Computed values

crystal, symmetry, system, functional, theoretical electronic band gap [eV], experiment
FePtSi4, R-3m, -, DFT (PBE), 0.0, -
InGaSe2, P6_3mc, -, LDA+SOC, 0.2, -
HfZrO4, I4_1/a, "(110) facet, 5.4 Å thin film", HSE06@PBE, 4.8, -
Hf3SeS5, P31m, -, HSE06 hybrid DFT, 1.5, "Hf3SeS5 (alloy, P-3m1): band gap 1.73 eV (300 K, optical absorption edge)"
In2Ga4Se3S3, -, 2D form, HSE06 hybrid DFT, 2.9, -
orthorhombic GeS, Pnma, "sheet, 1 layer", PBE0@PBE, 2.9, "GeS (Pnma): band gap 1.6 eV (nanostructure, 60 layers, absorption edge)"
WMoSe4, Pmma, "sheet, 1 layer", r2SCAN+rVV10, 1.7, "Mo0.5W0.5Se2 (monolayer, P63/mmc): optical gap 1.65 eV (monolayer, 12 K, photoluminescence)"
HfGeSi2N4O2, P1, -, HSE06 hybrid DFT, 5.2, -
GaAl5Sb2As4, Pmm2, -, LAK, 1.6, -
TiRuV4W2O20, Pm, -, r2SCAN meta-GGA, 0.3, -
CdZnSe2, P3m1, "(11-20) surface, 6.2 Å film", DFT (PBEsol), 1.9, "bulk CdZnSe2 (alloy, F-43m): band gap 2.1 eV (experimental value quoted from Adachi's 2009 compilation)"
1T-SnSSe, -, "2D form, N = 4 layers", PBE+D3(BJ), 0.5, "SnSSe (alloy, P-3m1): band gap 1.59 eV (nanostructure, diffuse reflectance)"